1. α-Al, (110) in-plane biaxial strain of -0.5%: MEAM (force field) cell volume per atom 16.5 Å³/atom [lab value: unstrained Al (Fm-3m): volume = 16.60 Å³/atom (diffraction)]
2. B2 PdCu (Pm-3m): MACE-MPA-0 (machine-learned potential) cell volume per atom 13.8 Å³/atom [lab value: volume = 13.34 Å³/atom (diffraction)]
3. Pt (Fm-3m), -1.2% biaxial strain in the (001) plane: DFT (PBE) cell volume per atom 15.5 Å³/atom [lab value: unstrained Pt (Fm-3m): volume = 15.08 Å³/atom (diffraction)]
4. α-Mg₃Sb₂: DFT-LDA cell volume per atom 24.9 Å³/atom [lab value: volume = 26.18 Å³/atom (diffraction)]
5. B2 TiAl (#221): DFT (PBEsol) cell volume per atom 15.7 Å³/atom
6. B1 CaS: PET-MAD-S 1.6 (machine-learned potential) cell volume per atom 23.2 Å³/atom [lab value: volume = 23.03 Å³/atom (diffraction)]
7. V₂WCN₂ (#156): DFT (PBEsol) cell volume per atom 9.1 Å³/atom
8. TaNbSi (#156): DFT (PBEsol) cell volume per atom 17.2 Å³/atom